| crystal | space group | case | functional | remark | result | measured |
|---|---|---|---|---|---|---|
| Sc2Se3 | Pnma | - | r²SCAN | doubtful: it includes the strain energy of another functional's geometry | E<sub>f</sub> -1.84 eV/atom | - |
| RbLiAg<sub>2</sub>Se<sub>2</sub> | C2/m | - | HSE | - | density 3.859 g cm⁻³; ⟨d<sub>NN</sub>⟩ 2.650 Å; length of lattice vector a 9.955 Å; lattice constant b 6.018 Å; cell parameter along the c axis 6.695 Å; cell angle beta (conventional cell) 89.84 degrees | - |
| VZnHgGa | Pmmm | - | HSE | - | calculated E<sub>gap</sub> 0.00 eV | - |
| Cd<sub>3</sub>MnS<sub>3</sub>Se | Amm2 | (001)-plane biaxial strain: -1% | MACE-MPA-0 (machine-learned potential) | - | V/N 25.9 A^3/atom | - |
| cubic LaFeO3 | Pm-3m | - | revTPSS | doubtful | V/N 11.3 A^3/atom | LaFeO3 (Pnma): volume 12.11 Å³/atom (diffraction) |
| Ti2TaMoGeSi | Pm | +1.2% shear strain between [001] and [010] | r²SCAN | - | density of states N(E) averaged over approximately E<sub>F</sub> ± 0.4 eV 0.658 states/eV per atom; E<sub>strained</sub> − E<sub>unstrained</sub> 1.017 meV atom⁻¹; stress in shear 1.707 GPa | - |
| GaBN<sub>2</sub> | R3m | - | AM05 | - | calculated lowest direct bandgap 3.458 eV | - |
| rhenium triboride | R-3m | - | HSE | doubtful: it includes the strain energy of another functional's geometry | E<sub>f</sub> -0.11 eV/atom | - |
| ScMnSi | P4/nmm | - | DFT-LDA | - | magnetic moment per atom 0.55 μB per atom | - |
| In<sub>4</sub>N<sub>2</sub>AsSb | Pmm2 | - | GGA-PBEsol | - | bulk elastic modulus 76 GPa | - |
| In<sub>2</sub>Al<sub>2</sub>PAs<sub>3</sub> | Cmm2 | (001)-plane biaxial strain: +1.5% | HSE | - | maximum first-shell bond length around indium 2.623 Å; perpendicular strain ε<sub>⊥</sub> along the (001) normal -1.561 % | - |
| LaGeBi2 | P4/mmm | - | PET-OMat-S (machine-learned potential) | - | bulk elastic modulus 58 GPa | - |
| IrRh6Zn | P4/mmm | - | PET-OMAD-S (machine-learned potential) | - | G<sub>H</sub> 148.6 GPa; E<sub>Hill</sub> 373.1 GPa; elastic stiffness coefficient c<sub>11</sub> 422.5 GPa; elastic stiffness coefficient c<sub>12</sub> 177.4 GPa; elastic stiffness coefficient c<sub>13</sub> 176.6 GPa; elastic stiffness coefficient c<sub>33</sub> 388.8 GPa | - |
| Cs<sub>2</sub>SnBr<sub>4</sub>I<sub>2</sub> | I4/mmm | - | BEEF-vdW | - | bulk elastic modulus 9 GPa | - |
| SbB<sub>3</sub>N<sub>4</sub> | Amm2 | - | GGA-PBEsol | - | V/N 11.9 A^3/atom | - |
| CH<sub>2</sub>ClI | Pna2<sub>1</sub> | - | DD-RSH-CAM | - | calculated E<sub>gap</sub> 6.18 eV | - |
| TaNbWMo | F-43m | - | r²SCAN | - | E<sub>f</sub> -0.11 eV/atom | - |
| KTlI<sub>2</sub> | R-3m | - | SevenNet-0 (machine-learned potential) | - | V/N 46.3 A^3/atom | - |
| Nb3VO8 | Pmmm | -1.6% uniaxial strain along [100] | GGA-PBEsol | - | density of states N(E) averaged over approximately E<sub>F</sub> ± 0.4 eV 0.478 states/eV per atom; spin polarization ratio near the Fermi energy 38.60 %; largest on-site spin moment 1.559 μB | - |
| Y2Ru2O7 | Fd-3m | -1.5% uniaxial strain along [001] | r²SCAN | - | magnetic moment per atom 0.36 μB per atom | - |
| C<sub>20</sub>H<sub>10</sub>N<sub>4</sub>O<sub>2</sub> | P-1 | - | SevenNet-0 (machine-learned potential) | doubtful: it includes the strain energy of another functional's geometry | E<sub>f</sub> -0.12 eV/atom | - |
| VCu2 | Cmcm | on the lattice of VAu2 | GGA-PBEsol | - | ⟨d<sub>NN</sub>⟩ 2.777 Å; average distance from the Cu site to its 10 nearest neighbors 2.819 Å | - |
| alpha-cristobalite SiO2 | P41212 | - | r²SCAN | - | hole eff. mass (directional harmonic avg.) 1.867 m_0 | - |
| Y4FeRuCo2 | Pm | - | GGA-PBEsol | - | V/N 20.2 A^3/atom | - |